ScInGaAlO₆ [No. 146] by SevenNet-0+D3(BJ) (machine-learned potential) => V/N 10.5 Å³/atom
BaSrNH [No. 8], biaxially strained by -1% in the (010) plane by DFT-r2SCAN => V/N 20.9 Å³/atom
V₂CrFe [No. 225] by DFT-PBEsol => V/N 11.5 Å³/atom
C₅H₁₀F₆N₂O₄Se₂ [No. 14] by SevenNet-0+D3(BJ) (machine-learned potential) => V/N 10.9 Å³/atom
C4H6Cl10Ge4 [P-1], -0.5% uniaxial strain along [010] by DFT (LDA) => V/N 17.4 Å³/atom
Ta2W3C2N3 [Amm2], -1.5% biaxial strain in the (010) plane by PET-MAD-S 1.6 (machine-learned potential) => V/N 10.3 Å³/atom
Ti₅Ir₆Cu [No. 71] by r2SCAN+rVV10 => V/N 14.4 Å³/atom
ordered In₀.₆₂₅Ga₀.₃₇₅Te [No. 6] by DFT (LDA) => V/N 27.3 Å³/atom
BaSrHgSi [No. 216] by DFT-r2SCAN => V/N 31.8 Å³/atom
Rb₄F₃Br [No. 47] by DFT-PBEsol => V/N 27.2 Å³/atom
Zr₂CrMnCo₂ [No. 63] by DFT-r2SCAN (remark: doubtful: it relaxed to a cell whose proportions differ from the given one's by over 8%) => V/N 15.1 Å³/atom
Gd₂C [No. 166], -3% uniaxial deformation along [0001] by DFT-PBEsol => V/N 22.2 Å³/atom
InAlBSb₃ [No. 8], ordered Cm structure with 57% unlike-atom pairs by PET-OMat-S (machine-learned potential) => V/N 27.7 Å³/atom
TaWSSe₃ [No. 164], pressurized to 8 GPa by vdW-DF2 => V/N 20.5 Å³/atom
Ca₄ZnTe₄S [No. 71] by DFT-r2SCAN => V/N 29.3 Å³/atom
Ba₂MnB₂O₆ [No. 166] by DFT-PBEsol (remark: not the ground state) => V/N 12.6 Å³/atom
RuCu3Al3 [R3m] by MACE-MPA-0 (machine-learned potential) => V/N 13.8 Å³/atom
K2Na2PoS [P4/nmm] by DFT-HSE06 => V/N 31.7 Å³/atom
CrTi₂NbN₄ [No. 160] by DFT-r2SCAN => V/N 9.7 Å³/atom
MgSrO4 [C2/m], at 12 GPa by DFT-r2SCAN => V/N 10.9 Å³/atom
BaCaRh₄In₂ [No. 10], biaxially strained by +3.6% in the (001) plane by DFT-PBEsol => V/N 24.6 Å³/atom
MgPbSSe [R3m], -2.4% uniaxial strain along [0001] by DFT (LDA) => V/N 22.2 Å³/atom
Sc₄GeTe₃ [No. 221] by DFT (LDA) => V/N 22.6 Å³/atom
PuGa [No. 139], +0.75% uniaxial deformation along [110] by DFT-PBEsol => V/N 20.3 Å³/atom
C10H18 [P21/c] by r2SCAN+D3(BJ) => V/N 7.3 Å³/atom; vs measured: volume = 8.67 Å³/atom (150 K, diffraction)
ZrNbSi2 [P-6m2], at 5 GPa by OFR2 => V/N 17.3 Å³/atom
In₄Al₃Sb₂As₅ [No. 160], biaxially strained by -0.8% in the (10-10) plane by PET-OMat-S (machine-learned potential) => V/N 28.5 Å³/atom
TaCu₃Al [No. 63] by EAM (force field) (remark: doubtful: it relaxed to a cell whose proportions differ from the given one's by over 8%) => V/N 13.9 Å³/atom
Tb2O3 [P-3m1] by SevenNet-0 (machine-learned potential) => V/N 14.0 Å³/atom; vs measured: Tb2O3 (C2/m): volume = 14.19 Å³/atom (diffraction)
Ga₂S₂Te [No. 109], biaxially strained by -2% in the (110) plane by SevenNet-0 (machine-learned potential) => V/N 26.5 Å³/atom
PuGe₂ [No. 15] by DFT-r2SCAN => V/N 21.8 Å³/atom; vs measured: PuGe2 (I41/amd): volume = 19.36 Å³/atom (diffraction)
C₆H₄BrNO [No. 4], pressurized to 4 GPa by HSE06+D3 => V/N 10.0 Å³/atom; vs measured: C6H4BrNO (P21) at ambient pressure: volume = 11.84 Å³/atom (100 K, diffraction)